DFT results

r²SCAN gives Ga2Al2N3As in Cmm2 a volume of 13 A^3/atom.

SevenNet-l3i5 (machine-learned potential) predicts that Ba2Sc2O5 in P4/mmm has a volume of 16 A^3/atom.

rev-vdW-DF2 gives Te2As2Se in R-3m a volume of 27 A^3/atom.

GGA-PBEsol gives HfSnTe4 in I-4 a volume of 36 A^3/atom.

r²SCAN predicts that Ca4Cu4As2BiSb in Imm2 has a volume of 22 A^3/atom.

SevenNet-0 (machine-learned potential) predicts that Zr4Al in I4/m has a volume of 22 A^3/atom.

r²SCAN predicts that Cr3N2 in R-3m has a volume of 9 A^3/atom.

r²SCAN predicts that Mg4ZnCd3In4 in P-43m has a volume of 24 A^3/atom.

Experimentally, unstrained GaN (P63mc) has a volume of 11.52 Å³/atom (diffraction). PET-OMAD-S (machine-learned potential) gives zinc-blende gallium mononitride ((110) biaxial strain, ε = -1.2%) a volume of 11 A^3/atom.

In the lab, AgAlO2 (Pna21) shows a volume of 12.73 Å³/atom (diffraction). HSE predicts that β-silver aluminium oxide has a volume of 13 A^3/atom.

PET-OMat-S (machine-learned potential) predicts that W5Al in Cmmm has a volume of 16 A^3/atom.

B3LYP gives CsK2Cu3As2 in R-3m (pressurized to 2 GPa) a volume of 26 A^3/atom.

MS1 predicts that HfTaNi6 in P-6m2 has a volume of 12 A^3/atom.

GGA-PBEsol gives ZrTiMo2N4 in Pmmm a volume of 10 A^3/atom.

SCAN+rVV10 predicts that Hf2NiAl in Pmm2 has a volume of 17 A^3/atom.

r²SCAN+SOC predicts that Ca2PtAu in Amm2 has a volume of 24 A^3/atom.

HSE12s predicts that In2AlNSb2 in P3m1 (pressurized to 4 GPa) has a volume of 24 A^3/atom.

HSE gives TiNbAu in P4/nmm (at 8 GPa) a volume of 16 A^3/atom.

PET-OMat-S+D3(BJ) (machine-learned potential) predicts that TeBr3 in Cm has a volume of 34 A^3/atom.

HSEsol gives Ir2PtAl4 in R-3m a volume of 15 A^3/atom.

r²SCAN gives TiCuAl6 in Fm-3m a volume of 15 A^3/atom.

r²SCAN gives Zr4PdAg in P4/mmm a volume of 21 A^3/atom.

HSE predicts that RbTl2TaO4 in Cm has a volume of 23 A^3/atom.

HSE12 predicts that Au7Sn in Fm-3m has a volume of 18 A^3/atom.